At the HSE12s level, cubic RuTaBa2O6 (Fm-3m) shows a highest spin moment of any atom of 0.862 Bohr magnetons.
At the DFT (r2SCAN) level, Ca8BiAs3O2 (Amm2) shows an E_f of -1.89 eV per atom.
At the EAM (force field) level, Mo4MgAl19 (C2) (far pair) shows a binding energy E_b of the defect pair (negative for attraction) of 0.003 eV.
At the r2SCAN+D3(BJ)-ATM level, monoclinic SnZnCu2SeTe3 (Cm) shows an E_f of -0.30 eV per atom.
At the N12 level, Se substituting for Te in BeCu2SiTe4 (I-42m) (1 in 16) (remark: doubtful: it includes the strain energy of another functional's geometry) shows a ΔE_sub of -0.34 eV.
At the DFT (LDA) level, the (010) face of orthorhombic Ru3TiP2 (Pmc21) (20.4 Å thick film) (remark: doubtful: the average over energy may be far from the value at the Fermi level itself, and can even change the other way) shows a density of electronic states g(E) within roughly 0.2 eV on either side of the Fermi level of 0.451 states/eV per atom.
At the rSCAN level, SrAlO3 (Pm-3m) shows a computed energy gap of 0.00 eV.
According to r2SCAN+D3(BJ)-ATM, a Re atom occupying a Ge lattice site (Re_Ge) in monoclinic Ag2GeS3 (Cm) (substituted fraction x = 1/6) has a net μ_spin per cell of 1 Bohr magnetons and a highest spin moment of any atom of 0.503 Bohr magnetons.
According to MS1, monoclinic Al2Ga3In3As8 (Cm) has a computed largest eigenvalue gap in the neighborhood of the Fermi level of 0.250 eV and a computed electronic gap between occupied and empty levels of 0.250 eV.
According to PET-MAD-S 1.6 (machine-learned potential), the (100) surface of In3PAs2 (Imm2) (8.5 Å film) has a γ_surf of 0.61 J/m2.
At the DFT (PBEsol) level, the (100) surface of Cu2NiAsS4 (I-42m) (7.8 Å film) shows a density of electronic states g(E) within roughly 0.2 eV on either side of the Fermi level of 0.532 states/eV per atom.
At the hybrid DFT (HSE06) level, tetragonal Al3Zr2 (P4/m) (remark: doubtful: it includes the strain energy of another functional's geometry) shows an E_f of -0.55 eV per atom. Measurements on Al3Zr2 (Fdd2) find a formation enthalpy of -270 kJ/mol (Knudsen effusion).
At the HSEsol level, a neutral Rh vacancy (V_Rh) (next to 12 Rh) in tetragonal Rh4Fe (I4/mmm) (supercell size: 25 atoms) (remark: not the ground state) shows a highest spin moment of any atom of 3.611 Bohr magnetons.
At the DFT (PBEsol) level, HfZr2TiN4 (P-6m2) shows a density of electronic states g(E) within roughly 0.4 eV on either side of the Fermi level of 0.288 states/eV per atom.
At the rev-vdW-DF2 level, neutral antisite Sc on the Ga sublattice (Sc_Ga) (next to 8 Ga and 4 Hf) in tetragonal Ga6HfSc (P4/mmm) (pure-element reservoirs, 32-atom supercell) (remark: doubtful: it includes the strain energy of another functional's geometry) shows a defect formation energy of -0.27 eV.
According to DFT (r2SCAN), trigonal MoTa5N6 (P31m) has a density of electronic states g(E) within roughly 0.4 eV on either side of the Fermi level of 0.282 states/eV per atom.
According to HSEsol, a C atom occupying a N lattice site (C_N) in rhombohedral Sr4N2BrI (R-3m) (substituted fraction x = 1/8) (remark: doubtful) has a computed largest eigenvalue gap in the neighborhood of the Fermi level of 1.289 eV.
At the hybrid DFT (HSE06) level, a neutral Te vacancy (V_Te) (site 2 of 7) in rhombohedral Hg6CdTe7 (R3m) (supercell size: 42 atoms) shows a computed largest eigenvalue gap in the neighborhood of the Fermi level of 0.454 eV and a computed electronic gap between occupied and empty levels of 0.454 eV.
According to DFT (LDA), a thin (100)-oriented layer of Ag2BaGe2 (with a thickness of about 9 Å) has a computed energy gap of 0.00 eV.
According to B1WC, neutral antisite As on the P sublattice (As_P) in orthorhombic Rb2AsP2 (Fmmm) (supercell size: 50 atoms) has a computed largest eigenvalue gap in the neighborhood of the Fermi level of 1.422 eV and a computed electronic gap between occupied and empty levels of 1.422 eV.
According to DFT (PBEsol), the (110) face of tetragonal InBN2 (I-42d) (6.3 Å thick film) has a γ_surf of 1.33 J/m2.
According to HSE12, the (11-20) face of rhombohedral HgCaO2 (R-3m) (7.1 Å thick film) has a VBM depth below vacuum of 6.18 eV.
At the DFT (r2SCAN) level, a Re atom occupying a Pb lattice site (Re_Pb) in orthorhombic lead dioxide (PbO2) (Pnma) (substituted fraction x = 1/8) (remark: doubtful) shows a ΔE_sub of -4.00 eV.
At the r2SCAN+SOC level, a Hf atom occupying a Ta lattice site (Hf_Ta) (site 1 of 2) in tetragonal ordered Ta2W2.5Mo0.5 (P4/mmm) (substituted fraction x = 1/16) shows a density of electronic states g(E) within roughly 0.4 eV on either side of the Fermi level of 0.629 states/eV per atom.
According to BLYP, zircon-type yttrium chromate(V) has a density of electronic states g(E) within roughly 0.4 eV on either side of the Fermi level of 0.405 states/eV per atom, an electron spin polarization in an energy window around E_F of 95.28 % and a highest spin moment of any atom of 0.900 Bohr magnetons.
At the TM level, rocksalt barium oxide shows a computed largest eigenvalue gap in the neighborhood of the Fermi level of 1.841 eV and a computed electronic gap between occupied and empty levels of 1.841 eV. In the lab, BaO (Fm-3m) shows a band gap of 3.95 eV.
According to HISS, WSi (P4/nmm) has a density of electronic states g(E) within roughly 0.2 eV on either side of the Fermi level of 0.183 states/eV per atom and a Fermi-surface average of v_F of 5.880 10⁵ m/s.
At the DFT (r2SCAN) level, Ga3Al3PAs5 (P1) shows a unit cell dimension a of 3.988 angstrom, a lattice constant b of 6.906 angstrom and a c-axis length of 10.55 angstrom.
According to DFT (PBEsol), a neutral Sn vacancy (V_Sn) (site 1 of 3) in tetragonal Sn4Zn3AgCa2 (P-4m2) (supercell size: 30 atoms) (remark: doubtful: it relaxed to a cell whose proportions differ from the given one's by over 8%) has a density of electronic states g(E) within roughly 0.4 eV on either side of the Fermi level of 0.347 states/eV per atom.
At the DFT (r2SCAN) level, a Se atom occupying an As lattice site (Se_As) in tetragonal ordered ScAs0.5Sb0.5 (P4/mmm) (substituted fraction x = 1/8) shows a density of electronic states g(E) within roughly 0.4 eV on either side of the Fermi level of 0.174 states/eV per atom.
At the DFT (r2SCAN) level, ScBN2 (C2/m) shows an atomic volume of 9.3 Å^3/atom.
According to r2SCAN+rVV10, the (010) face of orthorhombic GaInSc3N5 (Imm2) (6.8 Å thick film) has a γ_surf of 1.35 J/m2.